When Al12Ni2Rh6RuIr3 (Fmm2) is calculated with GGA-PBE, the formation energy is -0.94 eV atom⁻¹.
We ran DFT-LDA on the rock-salt PbS(0 0 1) surface (t_film = 11.9 Å) (remark: doubtful: it includes the strain energy of another functional's geometry) and found that its E_surf is 0.30 J/m2.
We ran r2SCAN meta-GGA on the HfO2(1 0 0) surface (Pca21) (t_film = 10.5 Å) and found that its electron affinity (EA) is 2.85 eV. In experiments on HfO2 (phase not stated), the electron affinity is 2.5 eV.
We ran r2SCAN meta-GGA on the ZrLuSb(1 0 0) surface (I4/mmm) (t_film = 4.3 Å) and found that its vacuum work function is 3.76 eV.
We ran r2SCAN meta-GGA on MoTaSe4 (Cm) and found that its density of states N(E) averaged over approximately EF ± 0.4 eV is 0.502 states/eV per atom.
When the (11-20) surface of GaAlPSb (P3m1) (8.2 Å film) is calculated with GGA-PBEsol, the nearest-neighbor distance averaged over all atoms is 2.416 Å, the film thickness (nucleus to nucleus) is 7.278 Å and the separation of the closest pair of atoms is 2.319 Å.
We ran GGA-PBEsol on Hf-site Zr in C15 Zn2Hf (Fd-3m) (substitution level 1/8) and found that its lattice parameter a is 7.230 Å, its average bond length at the dopant site (16 nearest neighbors) is 3.033 Å and its ΔV/V (per-atom volumes) is 0.272 %.
When a neutral Cd vacancy in CdZn2Te3 (P3m1) (24-atom cell) is calculated with GGA-PBE (remark: doubtful: the moment doesn't fit the electron count, so bands are partly filled on this k-mesh), the net spin magnetisation per cell is 0.775 Bohr magnetons and the maximum site-projected spin moment is 0.069 Bohr magnetons.
When the In2Sc3N5(1 1 0) surface (C2/m) (t_film = 9.1 Å) is calculated with GGA-PBE, the ionization potential (IP) is 3.97 eV.
When the CuPt-ordered AlGaAs2(11-20) surface (t_film = 8.0 Å) is calculated with PET-OMAD-S (machine-learned potential), the E_surf is 0.70 J/m2.
When O-site P (1-fold site) in CuPb2TeO6 (I4/m) (substitution level 1/30) is calculated with GGA-PBEsol, the net spin magnetisation per cell is 5.966 Bohr magnetons and the maximum site-projected spin moment is 0.536 Bohr magnetons.
We ran GGA-PBEsol on ZnIn2Te4 (I-42m) (remark: doubtful) and found that its effective mass of electrons is 0.08 m_0.
We ran PBE0@PBE on Cd2SeTe (Pmn21) and found that its calculated lowest direct band-gap energy E_dir is 1.746 eV.
We ran HSE06 hybrid DFT on the Ba2S3(1 1 0) surface (I41md) (t_film = 8.3 Å) and found that its calculated Eg is 3.17 eV.
When MoWS2Se2 (Pm) is calculated with HSE06@PBE, the calculated Eg is 1.33 eV. Experimentally, MoWS2Se2 (alloy, P63/mmc) has an optical gap of 1.74 eV (nanostructure, UV-Vis absorbance).
We ran r2SCAN meta-GGA on a neutral missing Sb atom in CuSrSb (P63/mmc) (supercell size: 24 atoms) and found that its average nearest-neighbor outward relaxation at the defect site is 0.059 Å and its maximum atomic displacement in the host lattice is 0.059 Å.
We ran HSE06@PBE on a sheet of InGaSSe (Cm) (2 layers) and found that its calculated Eg is 2.12 eV.
When P-site Te (site 2 of 3) in Al4P3As (R3m) (substitution level 1/12) is calculated with r2SCAN meta-GGA (remark: doubtful: the moment doesn't fit the electron count, so bands are partly filled on this k-mesh), the calculated widest band gap in the vicinity of the Fermi level is 1.028 eV and the calculated energy separation between the highest filled and lowest empty states is 0.000 eV.
We ran GGA-PBEsol on the CuAl2-type FeGe2(1 0 1) surface (t_film = 3.7 Å) (remark: not the ground state) and found that its density of states N(E) averaged over approximately EF ± 0.2 eV is 0.695 states/eV per atom, its spin polarization around the Fermi energy is -27.38 % and its maximum site-projected spin moment is 1.677 Bohr magnetons.
When neutral Se on the Mo site (site 1 of 3) in Mo3WSe8 (Pmm2) (supercell size: 24 atoms) is calculated with HSE06 hybrid DFT, the calculated widest band gap in the vicinity of the Fermi level is 0.332 eV and the calculated energy separation between the highest filled and lowest empty states is 0.000 eV.
When AlBiScLaO6 (R3) is calculated with B3LYP (remark: doubtful: it includes the strain energy of another functional's geometry), the mixing enthalpy with respect to R-3 La2BiAlO6 and R-3 Sc2BiAlO6 is 24.14 meV atom⁻¹.
When NiCoFe (C2/m) is calculated with PET-OMat-S (machine-learned potential) (remark: without LO-TO splitting), the highest Γ-point phonon frequency is 286 cm⁻¹.
We ran r2SCAN meta-GGA on Cd2ZnS3 (Cmc21) (remark: doubtful: it includes the strain energy of another functional's geometry) and found that its mixing enthalpy with respect to P63mc ZnS and P63mc CdS is 3.445 meV atom⁻¹.
We ran DFT-LDA on a 2D form of WTe2 (Pmn21) (number of layers: 3) and found that its vacuum work function is 4.63 eV. Experimentally, WTe2 (Pmn21) has a work function of 4.9 eV ((001) face, laser ARPES).
When Si2CSn (Pmn21) is calculated with GGA-PBE, the effective mass of electrons is 0.32 m_0.
When As-site Se (site 3 of 3) in GaInPAs (Cm) (doped with 16.7% selenium) is calculated with GGA-PBEsol, the lattice parameter a is 13.52 Å, the b is 4.087 Å, the unit-cell parameter c is 11.62 Å, the average bond length at the dopant site (4 nearest neighbors) is 2.670 Å and the ΔV/V (per-atom volumes) is 1.444 %.
We ran MS2 on Co5IrMoW (Amm2) and found that its magnetization M is 0.51 μB/atom.
When a 2D form of BiSbSe2Te (R-3m) (1 monolayer) is calculated with PBE+D3(BJ), the ionization potential (IP) is 5.58 eV.
We ran GGA-PBEsol on B substituting for Si (site 9 of 9) in SnSi3 (P1) (1 in 18) and found that its substitution energy E_sub is 0.06 eV.
We ran GGA-PBE on alpha-Ta and found that its density of states N(E) averaged over approximately EF ± 0.2 eV is 1.352 states/eV per atom and its ⟨vF⟩ is 5.856 10⁵ m/s.
We ran GGA-PBEsol on N-site C (next to 1 In, 4 Sc and 1 Y) in InSc2Y2N5 (I4/mmm) (doped with 20% carbon) and found that its lattice parameter a is 3.358 Å, its unit-cell parameter c is 23.18 Å, its average bond length at the dopant site (6 nearest neighbors) is 2.349 Å and its ΔV/V (per-atom volumes) is 1.961 %.
We ran HSE03 on the wurtzite BeSe(11-20) surface (t_film = 3.7 Å) and found that its calculated Eg is 4.56 eV. When bulk BeSe (F-43m) is measured, the band gap is 4.0 eV.